First-principles data

formula; space group; case; method; remark; result; measured
Co-Ni-Cu compound Co10NiCu; P3m1, #156; +0.8% (0001) biaxial strain; EAM (force field); -; V/N 11.3 Å^3/atom; -
GeSi3; R3m; -; DFT (PBEsol); -; lowest optical phonon frequency at Γ (imaginary shown as negative) 88.79 cm⁻¹; -
Ga4AsN3; Cm, #8; -; DFT-LDA; -; formation energy -0.51 eV atom⁻¹; -
ordered Sc0.125In0.5Al0.375N; Pm, #6; in the unit cell of ScGa4Al3N8; DFT (PBEsol); -; direction-averaged hole mass m_h (harmonic mean) 0.739 m0; -
cryolite-type Na3ScF6; -; -; HSE06 hybrid DFT; -; calculated band gap E_g 9.35 eV; -
ZrSi3C3Sn; P3m1, #156; -; r²SCAN+rVV10; -; electronic DOS in a window of about ±0.2 eV centered on the Fermi energy 0.226 states/eV per atom; -
ordered CaW0.5Mo0.5O4; C2, #5; +0.5% (010) biaxial strain; DFT (PBE); doubtful; electron effective mass m* 4.65 m0; -
SiO2; Ima2, #46; -; WC; -; V/N 17.3 Å^3/atom; SiO2 (P3221): volume = 12.56 Å³/atom (298 K, diffraction)
NbSiC2; R3m, #160; -; LDA (VWN); -; calculated band gap E_g 0.00 eV; -
B6AsSb5; P3m1, #156; -; PET-OMat-S (machine-learned potential); -; bulk modulus B_0 101 GPa; -
CrB-type SrSi; -; +1.2% (100) biaxial strain; DFT (PBE); -; V/N 28.2 Å^3/atom; unstrained SrSi (Cmcm): volume = 27.64 Å³/atom (diffraction)
InGaAlN3 (indium gallium aluminum nitride); Cc, #9; -; r2SCAN meta-GGA; -; direction-averaged hole mass m_h (harmonic mean) 0.484 m0; -
CsLiMn3O6; C2; -; PBEsol+U; -; magnetic moment 0.27 μB per atom; -
vacancy-ordered double perovskite K2PtI6; Fm-3m, #225; -; DFT (PBE); -; V/N 41.2 Å^3/atom; K2PtI6 (P4/mnc): volume = 37.90 Å³/atom (diffraction)
CdPbO2 (cadmium lead oxide); P4mm, #99; -; vdW-DF-C09; doubtful; direction-averaged hole mass m_h (harmonic mean) 0.512 m0; -
Pt-Co-Ni-Al compound Pt2CoNi2Al5; C2/m, #12; -; DFT (PBEsol); -; "shortest Al–neighbor distance in the first coordination shell 2.446 angstrom; longest Al–neighbour distance in the first coordination sphere 3.112 angstrom"; -
MoS2 (molybdenum sulfide); -; ultrathin sheet, uniaxially strained in-plane by -0.8%, normal to a shortest lattice vector; DFT-LDA; -; lowest optical phonon frequency at Γ (imaginary shown as negative) 290.1 cm⁻¹; -
ReSSe; R3m, #160; -; PBE+D3(BJ); -; V/N 18.1 Å^3/atom; -
Ni-Cu-Sn compound Ni3Cu3Sn2; Pmm2, #25; -1% (001) biaxial strain; DFT (PBE); -; "electronic DOS in a window of about ±0.2 eV centered on the Fermi energy 0.548 states/eV per atom; strain energy per atom 1.548 meV per atom"; -
NbF5 (niobium fluoride); I4/m, #87; -; PBE+D3(BJ); without LO-TO splitting; highest phonon wavenumber at q = 0 (without LO–TO splitting) 679 cm⁻¹; -
Ru-Co compound RuCo; P3m1, #156; -1% (0001) biaxial strain; MACE-MPA-0 (machine-learned potential); -; "strain energy per atom 4.254 meV per atom; average in-plane stress (tensile positive) -5.542 GPa"; -
YFeO3 (yttrium iron oxide); R-3, #148; -; MACE-MPA-0 (machine-learned potential); -; V/N 11.8 Å^3/atom; YFeO3 (Pnma): volume = 11.19 Å³/atom (diffraction)
GaP (gallium phosphide); R-3m, #166; -; DFT-LDA; -; lowest optical phonon frequency at Γ (imaginary shown as negative) 74.09 cm⁻¹; -
CdHgTe2; P3m1; +1% biaxial strain in the (0001) plane; DFT (PBEsol); without LO-TO splitting; highest phonon wavenumber at q = 0 (without LO–TO splitting) 141 cm⁻¹; -
CoNi2Si6 (cobalt nickel silicide); Immm, #71; -1.5% (001) biaxial strain; PET-OMat-S (machine-learned potential); -; "strain energy per atom 3.924 meV per atom; average in-plane stress (tensile positive) -3.403 GPa"; -
LiSrV2F11 (lithium strontium vanadium fluoride); I4/m, #87; -; PBE+U; -; V/N 11.3 Å^3/atom; -
ZrNbN2; P4/mmm; -; r2SCAN meta-GGA; -; V/N 11.4 Å^3/atom; -
SrAl2ZrO6; P4/mmm; at 2 GPa; DFT (PBEsol); -; V/N 9.9 Å^3/atom; -
zinc-blende InP; F-43m; -; DFT (PBE); -; calculated band gap E_g 0.69 eV; band gap = 1.35 eV (sphalerite, at Γ)
ordered W0.75Mo0.25S0.5Se1.5; P3m1, #156; -0.8% (0001) biaxial strain; PBE+D3(BJ); -; "direction-averaged hole mass m_h (harmonic mean) 1.177 m0; strain energy per atom 2.010 meV per atom; average in-plane stress (tensile positive) -2.029 GPa"; -
Ba2TiSnO6 (barium titanium tin oxide); Pmm2, #25; +0.75% (001) biaxial strain; r²SCANh; -; calculated min. direct gap 3.534 eV; -
CoPd5Br2 (cobalt palladium bromide); -; ultrathin sheet; HSE06 hybrid DFT; -; calculated band gap E_g 0.00 eV; -